{"compound": "Li4Cd2PbSn", "space_group": "R-3m", "method": "r2SCAN+D3(BJ)", "remark": "doubtful: it includes the strain energy of another functional's geometry", "formation energy from the elements [eV atom⁻¹]": -0.3}
{"compound": "Sb2S3", "system": "sheet, lattice fixed to that of Sb2Se3", "method": "HSE06@PBE", "CBM depth below vacuum [eV]": 4.5}
{"compound": "PbSr3F8", "space_group": "C2/m", "method": "PBE+D3", "remark": "doubtful", "hole effective mass (harmonic mean over directions) [m_0]": 5.370}
{"compound": "ZnSiN2", "space_group": "P3m1", "method": "GW (G0W0@PBE)", "calculated E_gap [eV]": 1.8}
{"compound": "CdCu5O6", "space_group": "Cm", "method": "PBE", "net magnetic moment μ [μB per atom]": 0.0}
{"compound": "Li2GeO3", "space_group": "Cmc21", "system": "under biaxial strain of +1% in the (010) plane", "method": "PET-OMat-S+D3(BJ) (machine-learned potential)", "average volume per atom [Å³/atom]": 11, "experiment": "unstrained Li2GeO3 (Cmc21): volume = 10.66 Å³/atom (diffraction)"}
{"compound": "ScAuCdAl", "space_group": "F-43m", "method": "PET-OMat-S (machine-learned potential)", "shear modulus (VRH average) [GPa]": 18.80, "Young's modulus (Voigt–Reuss–Hill average) [GPa]": 52.54, "elastic modulus C11 [GPa]": 90.25, "elastic modulus C12 [GPa]": 83.19, "elastic modulus C44 [GPa]": 47.07, "VRH Poisson's ratio": 0.398}
{"compound": "Nd2CuO4", "space_group": "I4/mmm", "system": "uniaxially strained by +4.5% along [100]", "method": "PET-OMat-S (machine-learned potential)", "total energy per atom referenced to zero strain [meV atom⁻¹]": 12.05, "σ (uniaxial, tension positive) [GPa]": 6.196}
{"compound": "GeSi3O8", "space_group": "C2/m", "method": "SCAN", "calculated E_gap [eV]": 4.6}
{"compound": "MoSSe", "space_group": "Cm", "system": "at 2 GPa", "method": "PBE+D3(BJ)", "a [Å]": 24.96, "b [Å]": 3.192, "unit-cell edge length c [Å]": 5.524, "calculated density [g cm⁻³]": 6.404, "mean nearest-neighbour (NN) spacing [Å]": 2.434, "shortest Se nearest-neighbour distance [Å]": 2.507}
{"compound": "InGa5P4", "space_group": "R3m", "method": "PBE", "density of electronic states g(E) within roughly 0.2 eV on either side of the Fermi level [states/eV per atom]": 0.064}
{"compound": "LaLuAl2O6", "space_group": "P4/mmm", "method": "LAK", "calculated E_gap [eV]": 3.9}